DFT results

AgZnInTe3 [No. 8] by r2SCAN+rVV10 -> density 5.87 g/cm³, energy above competing phases 14 meV/atom, cohesive energy 2.86 eV/atom
Fe8Co [No. 139] by r²SCAN -> density 8.01 g/cm³, energy above competing phases 2 meV/atom, cohesive energy 4.73 eV/atom, states at Fermi level 0.71 per eV per atom
FeAl15Sn8O32 [No. 1] by r²SCAN -> shear modulus 34 GPa, Young's modulus 86 GPa
Ag2In2Se3S [No. 5], H at an interstitial site (H_{i}) by the study of a defect in HSE06 (with r2SCAN+rVV10's lattice and size correction) -> formation energy of interstitial H⁺ at the valence-band top, from H2 gas, by HSE06 0.61 eV
AgMgCl3 [R-3] by a hybrid's calculation of manganese's light (HSE06 ΔSCF on r2SCAN+U's structure, scaled to measurement) -> energy of Mn²⁺'s emission 1.953 eV
La2Ni(010) surface [No. 62], NSP calculation by PBEsol -> work function 2.74 eV
BaNiGe [No. 62], B at an interstitial site (B_{i}) by r²SCAN (remark: with the framework broken) -> binding energy of one added B atom -0.93 eV
YFeW2O8(010) surface [No. 2], on: cation by r2SCAN+U -> adsorption energy of H2O on a metal or metalloid ion -1.10 eV, adsorption energy of NH3 on a metal or metalloid ion -1.09 eV, adsorption energy of H2O on a metal or metalloid ion less that of NH3 -0.01 eV
aluminate sodalite Sr4Al6O12Se by HSE06 -> volume 17.6 Å³ per atom
LuPt2Si(201) surface [No. 62] by PBEsol -> work function 4.32 eV
Ca8Ti15SiO40 [No. 8] by DD-r2SCANH -> calculated band gap 5.59 eV
AcPdSi [No. 194] by r²SCAN -> bulk modulus 89 GPa
TiV3C2As2(10-12) surface [No. 156] by r²SCAN -> surface energy 1.94 J/m²
Ba7LuW8O32 [I-4] by B3LYP (remark: the magnetic order is undecided) -> net magnetic moment 0.02 μB per atom
HoAu4 [No. 87] by r²SCAN -> volume 18.9 Å³ per atom [measured: volume 18.48 Å³/atom (diffraction)]
Ga10Sn2O19 [No. 36] by HSE06 -> net magnetic moment 0.00 μB per atom